First-principles data

formula; space group; case; lab value; method; remark; result
RaCaPd2O6; P3m1; -; -; DFT-PBEsol; -; calculated Eg (direct) 1.613 eV
ScLu2AlO6; C2/m; -; -; DFT-PBEsol; -; "hole effective mass mh* harmonically averaged over directions 1.212 mₑ; arithmetic mean of the Voigt and Reuss shear moduli 72.06 GPa; Young's modulus (Voigt–Reuss–Hill average) 191.1 GPa; polycrystalline Poisson's ratio ν (Hill average) 0.326; longitudinal sound speed in the polycrystalline material 5.970 km/s"
Be2Cd2SeTe3; Fmm2; -; -; DFT-PBEsol; -; effective mass of electrons 0.15 mₑ
CClF3; Cmc21; at 2 GPa; -; MACE-MPA-0+D3(BJ) (machine-learned potential); without LO-TO splitting; highest-frequency Γ mode without LO–TO splitting 1064 1/cm
L12 Pt3Ga; -; -; a = 3.892 Å (γ', AuCu3 type); DFT (r2SCAN); -; "mass density 18.23 g/cc; mean nearest-neighbour distance 2.763 Å; unit cell dimension a 3.908 Å; average Ga-site bond length (12 nearest neighbors) 2.763 Å"
BaLaAl2O6; Fm-3m; -; -; hybrid DFT (HSE06); -; density of electronic states g(E) within roughly 0.2 eV on either side of the Fermi level 0.691 states/eV per atom
MgZn3Ge4As8; P1; -; -; PET-OMat-S (machine-learned potential); -; lowest zone-center optical phonon frequency (negative if imaginary) 50.88 1/cm
Ge5Sn; I-4m2; -; -; hybrid DFT (HSE06); doubtful; calculated Eg (direct) 0.204 eV
MnFeCoSn; Pmmm; on the lattice of MnCoRuSn; -; PBEsol+DMFT; -; "highest long-lived on-site d-electron moment in the paramagnetic (PM) phase 3.521 Bohr magnetons; max. instantaneous d moment 3.682 Bohr magnetons"
In3GaAsBi3; R3m; on the lattice of In3GaAsSb3; -; DFT-PBEsol; -; calculated VBM–CBM gap 0.0 eV
Zr2Co2Ag; Immm; -1.5% biaxial strain in the (001) plane; -; TM; -; magnetic moment 0.1 μ_B/atom
NaLi5O6; Cm; -; -; DFT-PBEsol; -; "hole effective mass mh* harmonically averaged over directions 2.916 mₑ; arithmetic mean of the Voigt and Reuss shear moduli 27.06 GPa; Young's modulus (Voigt–Reuss–Hill average) 70.48 GPa; Γ-point frequency of the computational cell's topmost phonon branch 875.0 1/cm; alloy formation enthalpy from the C2/m parent compounds LiO and NaO 18.18 meV/atom; polycrystalline Poisson's ratio ν (Hill average) 0.302"
Ta2FeCoCu4; Cmmm; -; -; DFT-PBEsol; -; Debye temperature ΘD from the average sound velocity 295.8 K
HgZn3S2Se2; Amm2; -; -; GW (G₀W₀@r2SCAN); -; calculated VBM–CBM gap 1.6 eV
Föppl-structure LiO; -; -; -; r2SCAN+D3(BJ)-ATM; -; "lowest zone-center optical phonon frequency (negative if imaginary) 141.1 1/cm; direction-averaged optical dielectric constant 2.890; static refractive index n(0) averaged over directions 1.700; signed birefringence (nε − nω) 0.310"
strontiofluorite (SrF2); -; started as Pnma; shear modulus = 35 GPa (cubic, polycrystal, 293 K), Young's modulus = 89 GPa, C11 = 128.2 GPa (fluorite, single crystal, 77 K, ultrasonic), C12 = 43.05 GPa (fluorite, single crystal, 300 K, ultrasonic), C44 = 29.93 GPa (300 K, ultrasonic pulse-echo), Poisson's ratio = 0.29; DFT (r2SCAN); -; "arithmetic mean of the Voigt and Reuss shear moduli 35.79 GPa; Young's modulus (Voigt–Reuss–Hill average) 92.73 GPa; elastic modulus C11 128.1 GPa; elastic modulus C12 49.17 GPa; elastic modulus C44 33.55 GPa; polycrystalline Poisson's ratio ν (Hill average) 0.295"
AuCuAl2Se4; I-4; -; -; hybrid DFT (HSE06); -; calculated VBM–CBM gap 1.8 eV
Sr2Ca2P2S; I4/mmm; -; -; hybrid DFT (HSE06); -; lowest zone-center optical phonon frequency (negative if imaginary) -62.87 1/cm
Sn6STe5; P-3m1; at 3 GPa; -; DFT (r2SCAN); -; V/N 29 Å³ per atom
AgAl2S3I; Cm; -; -; TASK; doubtful; hole effective mass mh* harmonically averaged over directions 1.101 mₑ
HfW2N3; R32; -; -; optB88-vdW; -; calculated VBM–CBM gap 0.0 eV
AgHg2GaS4; I-42m; -; -; DFT (LDA); -; "arithmetic mean of the Voigt and Reuss shear moduli 18.83 GPa; Young's modulus (Voigt–Reuss–Hill average) 51.91 GPa; elastic modulus C11 87.28 GPa; elastic modulus C12 65.35 GPa; elastic modulus C13 63.38 GPa; elastic modulus C33 82.88 GPa"
CsRbSe2; Pmc21; -; -; PET-OMAD-S+D3(BJ) (machine-learned potential); -; B0 21 GPa
wolframite-type GaTaO4; -; -; band gap = 4.61 eV (powder, diffuse reflectance); GW (G₀W₀@HSE06); -; calculated VBM–CBM gap 5.8 eV
Ti3ReNi2; P4/mmm; +3% uniaxial strain along [100], other dimensions held; -; hybrid DFT (HSE06); without LO-TO splitting; highest-frequency Γ mode without LO–TO splitting 331 1/cm
InGa5Sb6; P3m1; -; -; DFT-PBEsol; -; E_f -0.1 eV/atom
La3RuSb; Pm-3m; -; -; SCAN; -; E_f -0.7 eV/atom
Ba2BeN2; I4/mmm; -; -; DFT-PBEsol; -; calculated VBM–CBM gap 0.7 eV
CaZrPbO5; P-1; +2.4% uniaxial strain along [100]; -; DFT-PBEsol; -; "elastic strain energy 3.357 meV/atom; uniaxial tensile stress (negative in compression) 3.205 GPa"
NbCu4; I4/m; -; -; MS1; -; E_f 0.1 eV/atom
Cs2RbPF6; Fm-3m; -; -; hybrid DFT (HSE06); -; calculated VBM–CBM gap 5.2 eV
InAlO3; R-3; -; -; DFT-PBEsol; -; Debye temperature ΘD from the average sound velocity 589.8 K